DFT results

PET-OMat-S+D3(BJ) (machine-learned potential) gives tetragonal ordered Mg₀.₅Hg₀.₅Se (P4̄m2) a V/N of 27.6 Å³ per atom.
rigid-ion Morse (force field) predicts that orthorhombic ordered Ba₀.₂₅Ca₀.₂₅Sr₀.₅ZrO₃ (Imm2) has a V/N of 14.4 Å³ per atom.
PBEsol gives triclinic CdMg₄ZnO₆ (P1) a V/N of 12.5 Å³ per atom.
bond-order (force field) gives sphalerite zinc telluride a V/N of 27.4 Å³ per atom. Measurements on ZnTe (F-43m) find a volume of 28.08 Å³/atom (diffraction).